{"formula": "hcp Rh", "sg": "P63/mmc, #194", "xc": "LDA", "remark": "without LO-TO splitting", "top zone-centre optical mode [1/cm]": 261}
{"formula": "TiO2", "sg": "P6222, #180", "xc": "Buckingham (force field)", "average volume per atom [Å³ per atom]": 21.4, "measured": "TiO2 (P42/mnm): volume = 10.38 Å³/atom (diffraction)"}
{"formula": "TiMgO3", "sg": "P4mm, #99", "case": "under 5 GPa pressure", "xc": "HSE06", "calculated lowest direct band-gap energy E_dir [eV]": 4.957, "measured": "TiMgO3 (R-3) at ambient pressure: band gap = 3.7 eV (298 K)"}
{"formula": "NbTiN2", "sg": "C2/m, #12", "xc": "PET-OMAD-S (machine-learned potential)", "remark": "without LO-TO splitting", "top zone-centre optical mode [1/cm]": 629}
{"formula": "NiFeB2", "sg": "Amm2, #38", "xc": "r2SCAN", "net magnetization [μ_B/atom]": 0.39}
{"formula": "Al2GeSiO7", "sg": "Cm, #8", "xc": "PBEsol", "density [g/cm^3]": 3.832, "mean nearest-neighbour (NN) spacing [Å]": 1.705, "unit-cell parameter a [Å]": 6.351, "cell parameter along the b axis [Å]": 7.839, "lattice parameter c [Å]": 4.924, "cell angle beta (conventional cell) [deg]": 109.5}
{"formula": "Hg3SeTe2", "sg": "P3m1", "case": "on the lattice of Cd3SeTe2", "xc": "PET-OMAD-S (machine-learned potential)", "bulk modulus B_0 [GPa]": 46}
{"formula": "In3Ag7", "sg": "P3m1, #156", "case": "(0001) biaxial strain, ε = -2.25%", "xc": "PBE+D3(BJ)+SOC", "DOS within ~0.2 eV of E_F [states/eV per atom]": 0.320}
{"formula": "Ge3SiO8", "sg": "Cmmm", "case": "+1.5% biaxial strain in the (001) plane", "xc": "r2SCAN", "average volume per atom [Å³ per atom]": 9.1}
{"formula": "TiN", "xc": "PBEsol", "remark": "doubtful", "C11 [GPa]": 643.0, "Voigt-Reuss-Hill Poisson ratio ν_VRH": 0.227, "polycrystalline longitudinal elastic wave velocity v_l [km/s]": 10.15, "measured": "C11 = 625 GPa (cubic), Poisson's ratio = 0.19 (cubic), longitudinal speed of sound = 9.4 km/s (Brillouin scattering)"}
{"formula": "MnSr2S4", "sg": "I4/mmm, #139", "case": "(001) biaxial strain, ε = +2.4%", "xc": "PET-OMat-S (machine-learned potential)", "average volume per atom [Å³ per atom]": 23.6}
{"formula": "Ru3LiSi2", "sg": "P6/mmm, #191", "xc": "PW91", "net magnetization [μ_B/atom]": 0.15}
{"formula": "GeTeO4", "sg": "Cmmm, #65", "xc": "SevenNet-l3i5 (machine-learned potential)", "average volume per atom [Å³ per atom]": 12.1}
{"formula": "CdS", "sg": "P63mc, #186", "case": "keeping the CdSe lattice", "xc": "HSE06@PBE", "calculated lowest direct band-gap energy E_dir [eV]": 1.841, "measured": "unstrained CdS (wurtzite, P63mc): band gap = 2.5 eV (bulk)"}
{"formula": "TiTa2NbC4", "sg": "Cmmm", "case": "+1.6% biaxial strain in the (001) plane", "xc": "LDA", "DOS within ~0.2 eV of E_F [states/eV per atom]": 0.323, "E_strained − E_unstrained [meV atom⁻¹]": 11.24, "average of the two in-plane principal stresses (tension taken as positive) [GPa]": 10.63}
{"formula": "Pt2Ta2SSe7", "sg": "Pm, #6", "case": "(001) biaxial strain, ε_∥ = +2.25%, ε_⊥ = 0", "xc": "PBE+D3(BJ)", "DOS within ~0.4 eV of E_F [states/eV per atom]": 0.371, "E_strained − E_unstrained [meV atom⁻¹]": 11.00, "average of the two in-plane principal stresses (tension taken as positive) [GPa]": 3.684}
{"formula": "Bi6GaIn5", "sg": "P-4m2, #115", "case": "(100) biaxial strain, ε = -0.75%", "xc": "PBEsol", "remark": "doubtful", "DOS within ~0.4 eV of E_F [states/eV per atom]": 0.277, "E_strained − E_unstrained [meV atom⁻¹]": 0.846}
{"formula": "Co4InGe", "sg": "P-6m2", "xc": "PBE", "DOS within ~0.2 eV of E_F [states/eV per atom]": 1.746, "spin polarization ratio near the Fermi energy [%]": -64.64, "maximum local spin moment [μB]": 1.325}
{"formula": "CrCsP2Te7", "sg": "C2, #5", "case": "[100] axis strained uniaxially by -1%", "xc": "PBE", "net magnetization [μ_B/atom]": 0.27}
{"formula": "Bi5Sb3Se12", "sg": "Pm, #6", "case": "shear strain of +1.8% between the [100] and [010] directions", "xc": "HSE06@PBE", "calculated band gap [eV]": 1.39}
{"formula": "Hg7S4Se3", "sg": "R3m, #160", "xc": "PET-MAD-S 1.6+D3(BJ) (machine-learned potential)", "bulk modulus B_0 [GPa]": 52}
{"formula": "In2GeSiO7", "sg": "Cm, #8", "case": "(001) biaxial strain, ε = +1.2%", "xc": "PBE", "E_strained − E_unstrained [meV atom⁻¹]": 1.661, "average of the two in-plane principal stresses (tension taken as positive) [GPa]": 1.934}
{"formula": "tetragonal perovskite TiBaO3", "case": "(001) biaxial strain, ε = -2.4%", "xc": "rSCAN", "calculated band gap [eV]": 2.23, "measured": "unstrained TiBaO3 (tetragonal, P4mm): band gap = 3.3 eV"}
{"formula": "RbF", "sg": "Fm-3m, #225", "xc": "LDA", "average volume per atom [Å³ per atom]": 20.4, "measured": "volume = 22.43 Å³/atom (diffraction)"}
{"formula": "SnHfO4", "sg": "P-4m2, #115", "xc": "r2SCAN+SOC", "remark": "without LO-TO splitting", "top zone-centre optical mode [1/cm]": 701}
{"formula": "Co2Ni3Si10", "sg": "Immm", "case": "+3% uniaxial strain along [100], other dimensions held", "xc": "r2SCAN", "remark": "doubtful: the average over energy may be far from the value at the Fermi level itself, and can even change the other way", "DOS within ~0.4 eV of E_F [states/eV per atom]": 0.160}
{"formula": "wurtzite CuCl", "sg": "P63mc", "case": "+1% uniaxial strain along [1-100]", "xc": "HSE06", "calculated lowest direct band-gap energy E_dir [eV]": 2.367, "measured": "unstrained CuCl (F-43m): band gap = 3.4 eV (0 K)"}
{"formula": "In2PN", "sg": "P4/mmm, #123", "xc": "PBE", "E_form [eV per atom]": 0.44}
{"formula": "AlCuCo", "sg": "F-43m, #216", "case": "(111) biaxial strain, ε_∥ = +1.5%, ε_⊥ = 0", "xc": "MACE-MPA-0 (machine-learned potential)", "E_strained − E_unstrained [meV atom⁻¹]": 3.940, "average of the two in-plane principal stresses (tension taken as positive) [GPa]": 2.872}
{"formula": "TaOTe", "sg": "Cmmm, #65", "xc": "PBE", "density [g/cm^3]": 9.545, "mean nearest-neighbour (NN) spacing [Å]": 2.318, "unit-cell parameter a [Å]": 6.781, "cell parameter along the b axis [Å]": 10.02, "lattice parameter c [Å]": 3.322, "mean distance d_avg of the 3 nearest atoms from the Te site [Å]": 2.776}
{"formula": "L12 Al3Sc", "xc": "PBE", "remark": "doubtful", "average Fermi velocity [10⁵ m/s]": 7.184}
{"formula": "ilmenite-type MnGeO3", "sg": "R-3", "xc": "LDA", "maximum local spin moment [μB]": 4.333, "measured": "ordered moment = 4.6 μB (for Mn, 4.2 K, time-of-flight neutron powder diffraction)"}